Computed values

Crystal & Space group & measured & Theory & Volume [Å³ per atom] \\
\hline
HfGeO4 & I41/amd & HfGeO4 (I41/a): volume 10.34 Å³/atom (diffraction) & HSE06 & 11.6 \\